According to PET-OMat-S (machine-learned potential), a vanadium substitutional on Si (site 3 of 4) in Sn₃Si₅Ge₈ (Pmm2) (substitution level 1/10) has a substitution energy of 1.74 eV. At the PBE level, the Ru₂NbTi (110) surface (P4/mmm) (slab thickness = 8.7 Å) shows a surface formation energy of 2.23 J m⁻². At the PBE level, Al₂GaP₃ (Imm2) shows an atomic volume of 20.9 Å³ per atom. According to PBEsol, the Rh₂CeP₂ (100) surface (P4/nmm) (slab thickness = 6.2 Å) has an average distance from each atom to its closest neighbor of 2.443 Å, a film thickness t from the outermost nuclear positions of 4.604 Å and a smallest interatomic separation of 2.246 Å. At the PBEsol level, NiPtFe₆ (P6̄m2) (remark: doubtful: it relaxed to a cell whose proportions differ from the given one's by over 8%) shows a formation enthalpy of 0.05 eV per atom. According to PBE, a Sb substitutional on Ge (next to 2 Ge and 2 Si) in Ge₂Si₃ (P1̄) (substitution level 1/16) has a calculated max. energy gap near E_F of 0.548 eV and a calculated highest occupied to lowest unoccupied eigenvalue gap of 0.000 eV. As measured, bulk BiSb3Te6 (alloy, R-3m) has a band gap of 0.17 eV (FTIR absorption edge). At the r2SCAN+rVV10 level, an ultrathin sheet of BiSb₃Te₆ (Cm) (1 monolayer) shows a calculated smallest direct gap of 1.137 eV. According to RPBE, the zincblende gallium bismuthide (110) surface (slab thickness = 9.0 Å) (remark: doubtful: it includes the strain energy of another functional's geometry) has a surface formation energy of 0.20 J m⁻². According to r2SCAN+rVV10, a Cl substitutional on Te (site 5 of 7) in Mo₃WSeTe₇ (P3m1) (substitution level 1/28) has a calculated max. energy gap near E_F of 0.206 eV and a calculated highest occupied to lowest unoccupied eigenvalue gap of 0.000 eV. According to PBE, a sheet of As2Se3 has an electron affinity χ of 3.51 eV. According to PET-OMAD-S (machine-learned potential), a neutral N vacancy (next to 6 Hf) in Zr₃Hf₂N₅ (C2/m) (pure-element reservoirs, 30-atom supercell) has a defect formation energy of 3.50 eV. According to SCAN, the Al₂Ga₃P₂As₃ (112̄0) surface (R3m) (slab thickness = 8.0 Å) (remark: doubtful: it includes the strain energy of another functional's geometry) has a surface formation energy of 0.82 J m⁻². At the PBE level, the SnMgCTe (112̄0) surface (R3m) (slab thickness = 3.9 Å) shows a calculated VBM–CBM gap of 1.15 eV. According to LDA (VWN), an ultrathin sheet of 2H-niobium diselenide (1 monolayer) has a density of states within about 0.2 eV of the Fermi energy of 0.929 states/eV per atom. According to HSE06, aluminum thiophosphate (I222) has a calculated max. energy gap near E_F of 3.410 eV and a calculated highest occupied to lowest unoccupied eigenvalue gap of 3.410 eV. In experiments on Bi2Se3 (R-3m), the volume is 28.38 Å³/atom (diffraction). According to SevenNet-l3i5+D3(BJ) (machine-learned potential), alpha-bismuth selenide has an atomic volume of 28.3 Å³ per atom.